CsRb2AgF4 [Imm2]; GGA-PBEsol; V/N: 21.5 Å³ per atom
Fe3N2 [I4/mmm], ε_[100] = -0.75%, uniaxial; GGA-PBEsol (remark: not the ground state); V/N: 8.8 Å³ per atom
Lu2SnN [R-3m]; r²SCAN; V/N: 19.0 Å³ per atom
MgLu2GeO6 [R3]; SevenNet-0 (machine-learned potential); V/N: 11.5 Å³ per atom
Si3GeTe4I4 [P1], biaxial ε∥ = -2.25%, (010) plane; r²SCAN+D3(BJ); V/N: 34.6 Å³ per atom
Mg4Nb2O9 [P63/m]; SevenNet-l3i5+D3(BJ) (machine-learned potential); V/N: 11.2 Å³ per atom; vs measured: Mg4Nb2O9 (P-3c1): volume = 10.79 Å³/atom (diffraction)
BaCaLa2Ir [P4/mmm]; GGA-PBEsol; V/N: 36.9 Å³ per atom
AlLaZnIn2 [I-4m2]; r²SCAN+SOC; V/N: 23.7 Å³ per atom
Au2SnSb2 [R-3m]; PET-OMat-S (machine-learned potential); V/N: 24.6 Å³ per atom
TaMo [Cmmm]; r²SCAN; V/N: 16.7 Å³ per atom
LiMg2GaS4 [I-42m]; SevenNet-0 (machine-learned potential); V/N: 21.8 Å³ per atom
Ba2PtCu [Amm2]; r²SCAN; V/N: 30.7 Å³ per atom
ZrTiZn [P4/mmm]; HSE; V/N: 18.4 Å³ per atom
WTaC2 [P-3m1]; DFT-LDA; V/N: 10.5 Å³ per atom
Si3Ge2Sn [I-4m2]; r²SCAN; V/N: 23.1 Å³ per atom
ScRh2Ni [P4/mmm]; DFT-LDA; V/N: 13.4 Å³ per atom